[GFN1-xTB (tight binding)] Ge2Si [#156]: bulk modulus = 74 GPa
[DFT (PBEsol)] Ti2S3Se, two-dimensional structure: electronic density of states near the Fermi level (within about 0.2 eV) = 0.188 states/eV per atom
[MACE-MPA-0 (machine-learned potential)] tetragonal AgNbO3, (001) plane strained biaxially by -2%: cell volume per atom = 12 Å³/atom [lab value: unstrained AgNbO3 (Pbcm): volume 12.15 Å³/atom (292 K, diffraction)]
[MACE-MPA-0 (machine-learned potential)] TiMoCo4 [#216]: bulk modulus = 175 GPa
[PET-OMAD-S (machine-learned potential)] InGaAsSb [#25], uniaxially strained by -1.2% along [100]: E(ε) − E(0) = 0.777 meV atom⁻¹, σ_uniaxial (tensile > 0) = -0.728 GPa
[DFT (PBE)] Pb2SSe [C2/m]: calculated energy band gap = 0.3 eV [lab value: PbS0.5Se0.5 (alloy, Fm-3m): band gap 0.33 eV (300 K)]
[DFT (PBE)] CdZnO2 [#160], (0001) plane strained biaxially by +1%: lattice constant a = 3.462 Å, lattice constant c = 17.08 Å, volumetric mass density = 5.894 g/cm3, mean nearest-neighbour distance = 2.055 Å, smallest first-neighbour distance of cadmium = 2.196 Å, largest Cd–ligand distance in the first coordination shell = 2.233 Å
[DFT (PBEsol)] Na2TaOsO6 [#148]: E_f = -2.0 eV/atom
[DFT (PBE)] nitratine (NaNO3) [#167]: static dielectric constant ε_0 = 6 [lab value: static permittivity 5.2 (293 K)]
[MEAM (force field)] MnFe2 [P-3m1], +1.5% biaxial strain in the (0001) plane: cell volume per atom = 12 Å³/atom
[HSE06@PBE] MgCdIn4O8 [#216]: calculated direct band gap = 2.983 eV
[DFT (PBEsol)] MnNBr [#65], under an applied pressure of 6 GPa: magnetic moment = 0.9 Bohr magnetons per atom
[hybrid DFT (HSE06)] GeSe, two-dimensional structure, both in-plane lattice constants changed by +1%: calculated energy band gap = 3.0 eV
[r2SCAN+D3(BJ)] K3Li3Bi2 [P-6m2]: calculated energy band gap = 0.6 eV
[DFT (LDA)] SnBi2Te4, two-dimensional structure (remark: without LO-TO splitting): highest optical phonon frequency at Γ = 147 cm-1
[DFT (LDA)] TaNbN2 [#8], uniaxially strained by +2.4% along [001]: largest Nb–ligand distance in the first coordination shell = 2.166 Å, mean transverse normal strain = -0.606 %
[DFT (PBE)] body-centered cubic Mo: cell volume per atom = 16 Å³/atom [lab value: volume 15.57 Å³/atom (diffraction)]
[DFT (PBEsol)] Co3Ni4Ge4 [#156]: electronic density of states near the Fermi level (within about 0.4 eV) = 0.838 states/eV per atom
[DFT (r2SCAN)] 8H-ZnS [#186]: hole effective mass (harmonic mean over directions) = 0.436 m_e [lab value: ZnS (phase not stated): hole mass 0.59 m_e]
[DFT (PBE)] Sr2BiNbO6 [#123]: lattice constant a = 4.280 Å, lattice constant c = 8.512 Å, volumetric mass density = 6.104 g/cm3, mean nearest-neighbour distance = 2.247 Å
[rev-vdW-DF2] SnPd4Te5Se5 [#156], uniaxially strained by -0.75% along [1-100]: electronic density of states near the Fermi level (within about 0.4 eV) = 0.497 states/eV per atom, E(ε) − E(0) = 0.281 meV atom⁻¹, σ_uniaxial (tensile > 0) = -0.455 GPa
[DFT (r2SCAN)] MgZnO2 [#31]: bulk modulus = 137 GPa
[SevenNet-l3i5 (machine-learned potential)] LuBiGa2O6 [#164]: E_f = -2.1 eV/atom
[hybrid DFT (HSE06)] wurtzite CdS, (0001) plane strained biaxially by +1.5%: calculated energy band gap = 2.1 eV [lab value: unstrained CdS (P63mc): band gap 2.42 eV (bulk)]